First-principles data

ZrHf<sub>2</sub>S<sub>6</sub>, ultrathin sheet by DFT (PBEsol) → ionization energy 6.31 eV
Ga<sub>3</sub>Te<sub>2</sub>Se, ultrathin sheet by DFT (PBEsol) (remark: doubtful) → ionization energy 5.09 eV
Nb<sub>4</sub>AsP<sub>3</sub> (#5), Si on the P site (site 1 of 2), 16.7% Si substitution by r2SCAN meta-GGA → lattice constant a 4.783 Å, lattice constant b 11.50 Å, lattice constant c 4.783 Å, mean distance from the doped site to its 6 nearest neighbours 2.604 Å, change in volume per atom 0.726 %
W<sub>3</sub>Mo<sub>2</sub>Si<sub>10</sub> (#12), Al on the Si site (site 3 of 5), 10% Al substitution by SCAN → density of states within about 0.4 eV of the Fermi level 0.196 states/eV per atom
Li<sub>2</sub>TaNbO<sub>6</sub> (#146), neutral Li monovacancy (site 1 of 2), 40-atom simulation cell, with respect to the elemental phases by MACE-MPA-0 (machine-learned potential) → defect formation energy 3.78 eV
Pt2Si (P-62m) by DFT (PBEsol) → energy of formation -0.67 eV/atom; vs experimental value: Pt2Si (I4/mmm): formation enthalpy = -190 kJ/mol (298.15 K, calorimetry)
CuPt-ordered GaAlAs2 (R3m), (11-20) surface, 10.0 Å film by DFT-LDA → calculated smallest direct gap 1.070 eV
Ga<sub>2</sub>Al<sub>3</sub>AsSb<sub>4</sub> (#160), (11-20) slab, 6.4 Å thin film by MACE-MPA-0 (machine-learned potential) → surface energy 0.47 J/m2
InAlS<sub>3</sub> (#148), (10-10) slab, 7.3 Å thin film by HSE06@PBE → calculated smallest direct gap 2.426 eV
NiAs-type BiNi, (10-10) slab, 3.6 Å thin film by DFT (PBEsol) → surface energy 0.80 J/m2
Al6Te3Se2S, sheet by DFT (PBEsol) (remark: doubtful: the cell and its end members may not have kept one structure) → energy of mixing from Al2TeSe and Al2TeS as such sheets -2.160 meV/atom
TeSe (#123) by PET-OMAD-S (machine-learned potential) → shear modulus (Hill average) 17.62 GPa, Young's modulus (Hill average) 48.46 GPa
ferroelectric orthorhombic ZrO<sub>2</sub>, Nb on the Zr site, substitution level 1/8 by DFT (PBEsol) → lattice constant a 5.241 Å, lattice constant b 5.033 Å, lattice constant c 5.063 Å, mean distance from the doped site to its 7 nearest neighbours 2.108 Å, change in volume per atom -0.928 %
MnPBr (#29), (100) slab, 11.7 Å thin film by DFT (PBE) (remark: not the ground state) → electron affinity 5.94 eV
W2MoN3 (P3m1), In substituting for Mo (site 2 of 2), 1 in 8 by r2SCAN meta-GGA → density of states within about 0.4 eV of the Fermi level 0.589 states/eV per atom
ScLuO<sub>3</sub> (#12) by DFT (PBE) → shortest distance between two atoms 2.065 Å
Ta<sub>2</sub>NbAl<sub>9</sub> (#12), neutral Ta monovacancy, supercell of 24 atoms by DFT (PBE) → density of states within about 0.4 eV of the Fermi level 0.217 states/eV per atom
Ga<sub>3</sub>AlP<sub>2</sub>As<sub>2</sub> (#8), (010) slab, 3.9 Å thin film by HSE06@PBE → calculated band gap 2.47 eV
Bi2Te3, sheet by HSE06 hybrid DFT → calculated widest gap near the Fermi level 1.472 eV, calculated gap between filled and empty levels 1.472 eV
Nb2AlC MAX phase (P63/mmc), (10-10) surface, 13.5 Å film by r2SCAN meta-GGA (remark: doubtful: it includes the strain energy of another functional's geometry) → surface energy 2.98 J/m2
MnP-type NiSi (Pnma), (100) surface, 15.3 Å film by PBE+D2 → density of states within about 0.2 eV of the Fermi level 0.403 states/eV per atom
SnS<sub>2</sub> (#227), (001) slab, 13.2 Å thin film by DFT (PBE) → electron affinity 5.16 eV; vs experimental value: SnS2 (2H polytype, hexagonal layered, P-3m1): electron affinity = 4.16 eV (single crystal, (001) face, 300 K, IPES and XPS secondary electron cut-off)
TiPt2S2Se4 (P3m1), neutral Ti vacancy, 36-atom cell, from the pure elements by PBE+D3(BJ) → defect formation energy 5.27 eV
NiHI (#194), (11-20) slab, 8.8 Å thin film by vdW-DF → work function 5.18 eV